Computed values

orthorhombic GaAl5As6 (space group Pmm2, no. 25), antimony at the arsenic position (Sb_As) (site 2 of 4), 1 of 12 replaced by PBEsol -> substitution energy E_sub 0.7 eV
zinc-blende GaN(110) surface (space group F-43m, no. 216), 7.9 Å thin film by PBEsol+D3 -> CBM depth below vacuum 4.1 eV; vs lab value: GaN (P63mc): electron affinity = 4.1 eV
HfO2 (space group Pbca), (001) surface, 15.1 Å film by PBE -> CBM depth below vacuum 3.8 eV; vs lab value: HfO2 (phase not stated): electron affinity = 2.7 eV
MnZnS2 (space group P4/mmm), Fe substituting for Mn, 1 in 8 by r²SCAN -> N(E) within ~0.4 eV of EF 0.251 states/eV per atom, degree of spin polarisation around EF -5.04 %, net spin magnetic moment per cell 35.56 μ_B, largest on-site spin moment 4.102 μ_B
orthorhombic Cd4ZnS3Se2(100) surface (space group Imm2, no. 44), 4.1 Å thin film by r²SCAN -> CBM depth below vacuum 3.6 eV
orthorhombic PtPdGeSi (space group Pmn21, no. 31), neutral nitrogen at an interstitial site (N_i), 32-atom supercell by PBEsol -> N(E) within ~0.4 eV of EF 0.256 states/eV per atom
α-GeSe, 2D sheet, 4-layer by rev-vdW-DF2 -> ionization potential (IP) 4.8 eV; vs lab value: GeSe (orthorhombic layered, Pnma): ionisation energy = 5.48 eV (XPS)
orthorhombic AuCuSb(010) surface (space group Pmm2, no. 25), 6.3 Å thin film by r²SCAN -> N(E) within ~0.2 eV of EF 0.511 states/eV per atom
monoclinic GeSi2N4 (space group P21/m, no. 11), neutral germanium monovacancy (V_Ge), 28-atom simulation cell, with respect to the elemental phases by PET-OMat-S (machine-learned potential) -> formation energy 8.8 eV
1T-TiTe2 (space group P-3m1) by PBEsol+D3(BJ)-ATM -> E_f -0.7 eV atom⁻¹; vs lab value: formation enthalpy = -50.9 kcal/mol, or -0.736 eV/atom
Ga2AuBi3 (space group P6/mmm) by PBEsol -> a-axis length 5.436 Å, lattice constant c 5.814 Å, ρ 10.75 g/cm³, mean nearest-neighbor separation 2.907 Å, minimum nearest-neighbour distance 2.907 Å
rhombohedral Hf2CH(10-10) surface (space group R-3m, no. 166), 5.7 Å thin film by LDA -> electron work function 3.7 eV
rhombohedral Si2GeSn(11-20) surface (space group R3m, no. 160), 6.2 Å thick hydrogen-passivated film by PBE -> ionization potential (IP) 4.8 eV
Zr2Ir (space group I4/mcm) by PBEsol -> E_f -0.7 eV atom⁻¹
monoclinic Ge2Sb2Te5(010) surface (space group Cm, no. 8), 6.0 Å thin film by revPBE -> ionization potential (IP) 4.1 eV
AlGaAs2 (space group I-4m2), Si substituting for Al, 1 in 8 by HSE06 -> calculated width of the largest electronic gap close to EF 1.175 eV, calculated electronic gap between occupied and empty levels 0.000 eV
CdZnTe2 (space group P3m1), (11-20) surface, 8.8 Å film by LDA -> calculated E_gap 1.9 eV
stishovite (SiO2), (110) surface plane, 12.0 Å thin film by RPBE -> CBM depth below vacuum 4.0 eV; vs lab value: SiO2 (amorphous): electron affinity = 0.9 eV (300 K, approximate)
monoclinic Sn3Si5 (space group Pm, no. 6) by revTPSS (remark: doubtful: it includes the strain energy of another functional's geometry) -> E_f 0.2 eV atom⁻¹
monoclinic YInAl4N6 (space group Cm, no. 8) by r²SCAN -> volume 12 Å^3/atom
orthorhombic GeSiO4 (space group Cmmm, no. 65) by LAK (remark: doubtful: it includes the strain energy of another functional's geometry) -> E_f -2.3 eV atom⁻¹
C49-TiSi2(100) surface, 3.5 Å thin film by PBEsol -> surface energy γ 2.4 J m⁻²
CaMnSi (space group P4/nmm), (100) surface, 9.8 Å film by PBE -> mean nearest-neighbor separation 2.551 Å, film thickness t from the outermost nuclear positions 8.266 Å, minimum nearest-neighbour distance 2.286 Å
W2CoPtP2 (space group Pmn21) by PBEsol -> N(E) within ~0.4 eV of EF 0.604 states/eV per atom